Simulation summary

At the DFT-r2SCAN level, Rh2PtGa (P4/mmm) shows a calculated energy gap of 0.00 eV.

At the DFT-HSE06 level, FrMn4O8 (C2/m) shows a calculated energy gap of 1.38 eV.

According to DFT-r2SCAN, Hf2TiN (Immm) has a calculated energy gap of 0.00 eV.

At the DFT-HSE06 level, Cs3Mn2Br2Cl5 (I4/mmm) shows a calculated energy gap of 5.18 eV.

At the DFT-HSE06 level, 2H delafossite AgInO2 shows a calculated energy gap of 1.65 eV. In experiments on AgInO2 (3-layer polytype, R-3m), the band gap is 2.1 eV (powder, diffuse reflectance).

According to DFT-HSE06, YTa7O19 (P-6c2) has a calculated energy gap of 4.83 eV.

At the DFT-HSE06 level, SrNi2(AsO4)2·2H2O (C2/m) shows a calculated energy gap of 5.01 eV.

According to DFT-r2SCAN, Hf3V8Mo (R3m) has a calculated energy gap of 0.00 eV.

According to DFT-HSE06, Ba2RhTeO6 (R-3m) has a calculated energy gap of 1.47 eV.

At the DFT-HSE06 level, OsBr5 (P-1) shows a calculated energy gap of 1.35 eV.

According to r2SCAN+rVV10, ordered Cs0.5Rb1.5Te (P-4m2) has a calculated energy gap of 2.07 eV.

According to DFT-HSE06, C16H8F4N2 (C2/c) has a calculated energy gap of 4.13 eV.